Computed values

[r2SCAN] FeSi2 [Fm-3m], +1% biaxial strain in the (111) plane: unit cell dimension a = 5.359 Å, crystallographic density D_x = 4.836 g/cc, mean nearest-neighbour (NN) spacing = 2.315 Å, shortest Fe nearest-neighbour distance = 2.315 Å, first-shell Fe bond distance (max.) = 2.322 Å, strain component in the direction normal to (111) = -1.170 % [observed: unstrained FeSi2 (β, Cmce): density = 4.93 g/cm³ (300 K); unstrained FeSi2 (γ, cubic CaF2 type, Fm-3m): a = 5.43 Å (metastable phase)]
[r2SCAN] Ru₅W₂ [R3̄m], (0001)-plane biaxial strain: -1.2%: unit cell dimension a = 2.693 Å, c-axis length = 46.99 Å, crystallographic density D_x = 14.74 g/cc, mean nearest-neighbour (NN) spacing = 2.685 Å, shortest W nearest-neighbour distance = 2.693 Å, first-shell W bond distance (max.) = 2.767 Å
[r2SCAN+D3(BJ)] naphthalene (C₁₀H₈): unit cell dimension a = 7.729 Å, cell parameter along the b axis = 5.870 Å, crystallographic density D_x = 1.291 g/cc, mean nearest-neighbour (NN) spacing = 1.120 Å, interaxial angle β in the conventional cell = 114.3 °, shortest H nearest-neighbour distance = 1.083 Å [observed: a = 8.147, b = 6.003, c = 8.293 Å (single crystal, 295 K, synchrotron single-crystal X-ray diffraction, on the paper's own axes)]
[r2SCAN] La6CoSn2 [P-62m], +0.75% biaxial strain in the (0001) plane: unit cell dimension a = 8.527 Å, c-axis length = 4.443 Å, crystallographic density D_x = 6.705 g/cc, mean nearest-neighbour (NN) spacing = 3.171 Å, shortest Co nearest-neighbour distance = 2.908 Å, first-shell Co bond distance (max.) = 2.908 Å
[r2SCAN+rVV10] CaSnCl4 [C2/m]: unit cell dimension a = 13.42 Å, cell parameter along the b axis = 4.131 Å, c-axis length = 7.263 Å, crystallographic density D_x = 2.925 g/cc, mean nearest-neighbour (NN) spacing = 2.760 Å, interaxial angle β in the conventional cell = 122.1 °
[r2SCAN] RhCo3Ni2Ga6 [I4/mmm], -3% biaxial strain in the (110) plane: unit cell dimension a = 4.126 Å, c-axis length = 16.94 Å, crystallographic density D_x = 9.415 g/cc, mean nearest-neighbour (NN) spacing = 2.492 Å, shortest Co nearest-neighbour distance = 2.488 Å, first-shell Co bond distance (max.) = 2.524 Å
[r2SCAN] AlCuTi₂ [Pmmm], (001)-plane biaxial strain: +3%: unit cell dimension a = 2.956 Å, cell parameter along the b axis = 4.061 Å, c-axis length = 10.40 Å, crystallographic density D_x = 4.955 g/cc, mean nearest-neighbour (NN) spacing = 2.542 Å, shortest Al nearest-neighbour distance = 2.554 Å
[PBEsol] carborundum [P3m1], (112̄0)-plane biaxial strain: +1%: unit cell dimension a = 3.099 Å, c-axis length = 12.72 Å, crystallographic density D_x = 3.167 g/cc, mean nearest-neighbour (NN) spacing = 1.891 Å, shortest Si nearest-neighbour distance = 1.890 Å, first-shell Si bond distance (max.) = 1.909 Å [observed: unstrained SiC (phase not stated): density = 3.22 g/cm³ (true density)]
[PBEsol] ZnCd₃S₄ [P4̄3m]: unit cell dimension a = 5.711 Å, crystallographic density D_x = 4.732 g/cc, mean nearest-neighbour (NN) spacing = 2.408 Å
[r2SCAN] VTiCSi [P3̄m1], under uniaxial strain of -2.4% in the [0001] direction: unit cell dimension a = 3.019 Å, c-axis length = 12.05 Å, crystallographic density D_x = 4.849 g/cc, mean nearest-neighbour (NN) spacing = 2.184 Å, shortest V nearest-neighbour distance = 2.041 Å, first-shell V bond distance (max.) = 2.041 Å
[r2SCAN] Ta3CrAl2C2 [P3m1], +1% biaxial strain in the (0001) plane: unit cell dimension a = 3.066 Å, c-axis length = 13.42 Å, crystallographic density D_x = 10.23 g/cc, mean nearest-neighbour (NN) spacing = 2.276 Å, shortest Cr nearest-neighbour distance = 2.002 Å, first-shell Cr bond distance (max.) = 2.002 Å
[r2SCAN] Cd₂PbSe₂Te [Immm]: unit cell dimension a = 4.173 Å, cell parameter along the b axis = 6.218 Å, c-axis length = 12.53 Å, crystallographic density D_x = 7.328 g/cc, mean nearest-neighbour (NN) spacing = 2.863 Å